Calculated properties

Task: estimate the PBE+D3(BJ) result for a sheet of PbO (+1% uniaxial strain along a shortest lattice vector).
Answer: computed minimum direct energy gap 2.940 eV

Task: estimate the HSE06@PBE result for trigonal InGa3Se3S (space group P3m1, no. 156) (under 3 GPa pressure).
Answer: computed minimum direct energy gap 1.414 eV

Task: estimate the PBEsol result for BaSrTi2O6 (space group I4mm).
Answer: computed minimum direct energy gap 1.794 eV
As measured, BaSrTi2O6 (alloy, Pm-3m) has a smallest direct gap of 3.96 eV (film, optical transmittance).

Q: What does HSE06@PBE give for cubic spinel CdIn2O4?
A: The computed minimum direct energy gap is 2.522 eV.

Task: estimate the HSE06 result for rhombohedral PbSnTe2 (space group R-3m, no. 166).
Answer: computed minimum direct energy gap 0.742 eV

Task: estimate the GW (G0W0 from PBE) result for HfSnS4 (space group P-3m1).
Answer: computed minimum direct energy gap 2.510 eV

Q: What does HSE03 give for a sheet of GeSe?
A: The computed minimum direct energy gap is 1.166 eV.

Q: What does LDA give for Au2S (space group Pn-3m) (at 6 GPa)?
A: The computed minimum direct energy gap is 1.709 eV.

Task: estimate the r2SCAN0 result for tetragonal Cs2LiLaCl6 (space group P4/mmm, no. 123).
Answer: computed minimum direct energy gap 5.985 eV

Task: estimate the PBE result for MgZnO2 (space group Pm) (-1.5% biaxial strain in the (001) plane).
Answer: computed minimum direct energy gap 1.736 eV
Measurements on MgZnO2 (alloy, P63mc) find a band gap of 4.5 eV (film).

Q: What does GW (G0W0 from PBEsol) give for rhombohedral Zn2SnSiO6 (space group R3, no. 146)?
A: The computed minimum direct energy gap is 3.501 eV.

Q: What does HSE03 give for pyrochlore Lu2Ti2O7 (under 8 GPa pressure)?
A: The computed minimum direct energy gap is 3.999 eV.